Task: estimate the r2SCAN meta-GGA result for As₄Ga₈PSb₃ in R3m, rhombohedral.
Answer: a 4.115 Å, c 80.75 Å, mass density 5.274 g/cc and average nearest-neighbour interatomic distance 2.480 Å

Q: What does r2SCAN meta-GGA give for vacancy-ordered double perovskite cesium hexaiodoplatinate(IV) (+0.75% biaxial strain parallel to (111))?
A: The a is 11.61 Å, the mass density is 5.187 g/cc, the average nearest-neighbour interatomic distance is 3.010 Å, the shortest center-to-vertex distance in the Pt coordination polyhedron is 2.701 Å, the longest Pt bond length in the first coordination shell is 2.701 Å and the out-of-plane strain ε_⊥ for the (111) orientation is -0.394 %.
In the lab, unstrained Cs2PtI6 (Fm-3m) shows a = 11.361 Å (diffraction).

Q: What does r2SCAN meta-GGA give for Ag₄Pd₂Ti in C2/m, monoclinic (+0.5% axial strain in the [010] direction)?
A: The a is 9.532 Å, the b-axis lattice constant is 3.744 Å, the c is 6.448 Å, the mass density is 10.05 g/cc, the average nearest-neighbour interatomic distance is 2.718 Å and the shortest center-to-vertex distance in the Pd coordination polyhedron is 2.655 Å.

Task: estimate the r2SCAN meta-GGA result for Pb₆STe₅ in C2/m, monoclinic (-2% biaxial strain parallel to (010)).
Answer: a 23.18 Å, b-axis lattice constant 4.623 Å, c 7.731 Å, mass density 8.136 g/cc, average nearest-neighbour interatomic distance 3.116 Å and shortest center-to-vertex distance in the S coordination polyhedron 2.982 Å

Task: estimate the DFT (PBEsol) result for MnPdTe in R3m, rhombohedral.
Answer: a 4.389 Å, c 10.81 Å, mass density 7.981 g/cc and average nearest-neighbour interatomic distance 2.683 Å

Q: What does r2SCAN meta-GGA give for Ag₅Au₂ in C2/m, monoclinic (+1% biaxial strain parallel to (100))?
A: The a is 4.986 Å, the b-axis lattice constant is 2.943 Å, the c is 16.80 Å, the mass density is 12.66 g/cc, the average nearest-neighbour interatomic distance is 2.895 Å and the shortest center-to-vertex distance in the Au coordination polyhedron is 2.895 Å.

Task: estimate the r2SCAN meta-GGA result for Mo₄NbW₂ in C2/m, monoclinic (pressure: 16 GPa).
Answer: a 17.95 Å, b-axis lattice constant 4.416 Å, c 2.702 Å, mass density 13.16 g/cc, average nearest-neighbour interatomic distance 2.683 Å and shortest center-to-vertex distance in the Mo coordination polyhedron 2.672 Å

Q: What does r2SCAN meta-GGA give for SrAg2AuGa4 in I4/mmm (+2.4% uniaxial strain along [001])?
A: The a is 6.174 Å, the c is 17.56 Å, the mass density is 7.734 g/cc, the average nearest-neighbour interatomic distance is 2.739 Å, the shortest center-to-vertex distance in the Sr coordination polyhedron is 3.380 Å and the longest Sr bond length in the first coordination shell is 3.629 Å.

Q: What does r2SCAN meta-GGA give for PSiTi in P4/nmm, tetragonal (+1% axial strain in the [110] direction)?
A: The a is 3.402 Å, the c is 7.698 Å, the mass density is 3.985 g/cc, the average nearest-neighbour interatomic distance is 2.499 Å, the shortest center-to-vertex distance in the Si coordination polyhedron is 2.393 Å and the longest Si bond length in the first coordination shell is 2.693 Å.

Q: What does r2SCAN meta-GGA give for Co₉TiVW in R3m, rhombohedral (-3.6% biaxial strain parallel to (112̄0))?
A: The a is 4.908 Å, the c is 17.57 Å, the mass density is 10.70 g/cc, the average nearest-neighbour interatomic distance is 2.386 Å, the shortest center-to-vertex distance in the W coordination polyhedron is 2.444 Å and the longest W bond length in the first coordination shell is 2.580 Å.

Q: What does DFT (PBEsol) give for AgCuGeHgTe₄ in C2, monoclinic (I4̄ ordered phase)?
A: The a is 8.860 Å, the b-axis lattice constant is 12.05 Å, the c is 6.266 Å, the mass density is 6.703 g/cc and the average nearest-neighbour interatomic distance is 2.608 Å.

Task: estimate the r2SCAN meta-GGA result for Ba₂CuO₆W in I4/mmm, tetragonal (+2% biaxial strain parallel to (001)).
Answer: a 5.667 Å, c 8.524 Å, mass density 7.498 g/cc, average nearest-neighbour interatomic distance 2.129 Å, shortest center-to-vertex distance in the Cu coordination polyhedron 2.054 Å and longest Cu bond length in the first coordination shell 2.054 Å